{"formula": "L12-ordered CoPt3", "measured": "saturation moment per atom = 0.7 μB", "xc": "MN15-L", "net magnetization [μB per atom]": 0.90}
{"formula": "TlPbSbBr6", "sg": "P312, trigonal", "xc": "PET-OMAD-S (machine-learned potential)", "remark": "without LO-TO splitting", "top zone-centre optical mode [cm-1]": 146}